First-principles data

HSE06@PBE gives tetragonal HfS2 (hafnium disulphide) (space group P42/nmc) a calculated band-gap energy of 1.63 eV. As measured, HfS2 (phase not stated) has a band gap of 1.96 eV (single crystal, 298 K, indirect, E perpendicular to c, optical transmission). DFT (PBEsol) gives orthorhombic Mg3Ge2O7 (space group Cmc21) a calculated band-gap energy of 3.15 eV. GW (G₀W₀@LDA) predicts that tetragonal KCuTiN2 (space group P-4m2) (+1% biaxial strain in the (001) plane) has a calculated band-gap energy of 1.50 eV. HSE03 predicts that YIn2AlN4 (space group I4/mmm) (at 8 GPa) has a calculated band-gap energy of 1.20 eV. DFT (PBE) predicts that trigonal Pd2Pt2SeSTe2 (space group P3m1) (on the lattice of Pd2Ni2SeSTe2) has a calculated band-gap energy of 0.00 eV. HSEsol gives Zr4CAs4 (space group I4/mmm) a calculated band-gap energy of 0.00 eV. r2SCAN meta-GGA gives monoclinic Sc3Ga2N5 (space group C2/m) a calculated band-gap energy of 1.54 eV. HSE06@PBE predicts that triclinic CaC2 (calcium acetylide) (space group P-1) (started as P-1 (form 1)) has a calculated band-gap energy of 2.71 eV. HSE06@PBE gives rock-salt MgSe (space group Fm-3m) a calculated band-gap energy of 2.71 eV. Measurements on MgSe (zincblende, F-43m) find a band gap of 4.0 eV. r2SCAN meta-GGA gives tetragonal HfZr4N5 (space group I4/m) a calculated band-gap energy of 0.00 eV. DFT (PBE) gives tetragonal Ca2TiSnO6 (space group P4/mmm) a calculated band-gap energy of 1.89 eV. DFT (PBEsol) gives orthorhombic Sn3GeO8 (space group Pmmm) (-0.5% biaxial strain in the (001) plane) a calculated band-gap energy of 0.82 eV. B3LYP predicts that orthorhombic Ca3AsSb (space group Pmm2) (-1% biaxial strain in the (001) plane) has a calculated band-gap energy of 1.74 eV. r2SCAN meta-GGA predicts that an ultrathin sheet of HfSe2 (hafnium(IV) selenide) has a calculated band-gap energy of 0.83 eV. revPBE predicts that monoclinic MnPt2CoB2 (space group Cm) (+3.6% biaxial strain in the (001) plane) has a calculated band-gap energy of 0.00 eV. HSEsol gives Ge4S5TeSe2 (space group Cm) a calculated band-gap energy of 0.00 eV. PBE0 gives trigonal In2GaAs3 (space group P3m1) (P3m1 order with 17% unlike pairs) (remark: doubtful: the cells may be in different spin or electronic states, so their differences needn't come from the stated change) a calculated band-gap energy of 0.82 eV. HSE06@PBE predicts that orthorhombic In2Ga2P3As (space group Pmm2) (-2% uniaxial strain along [100]) has a calculated band-gap energy of 1.27 eV. HSE06 hybrid DFT gives an ultrathin sheet of MoSSe a calculated band-gap energy of 2.26 eV. PBE0@PBE gives 14H-carborundum a calculated band-gap energy of 3.36 eV. In the lab, SiC (phase not stated) shows a band gap of 3.0 eV (300 K, hexagonal polytype, c = 15.117 A). PW91 gives rhombohedral CdZnTi2O6 (space group R3) a calculated band-gap energy of 3.08 eV. GW (G₀W₀@PBE) predicts that tetragonal SnSiO4 (space group I41md) has a calculated band-gap energy of 4.45 eV. PBE+D3(BJ) predicts that rhombohedral Ga2TeSe (space group R3m) (+0.75% uniaxial strain along [1-100]) has a calculated band-gap energy of 0.27 eV. Measurements on GaTe0.5Se0.5 (alloy, monoclinic, C2/m) find a band gap of 1.8 eV (nanostructure, photoluminescence). HSEsol predicts that trigonal Sn7Ge3Si2 (space group P3m1) has a calculated band-gap energy of 0.15 eV.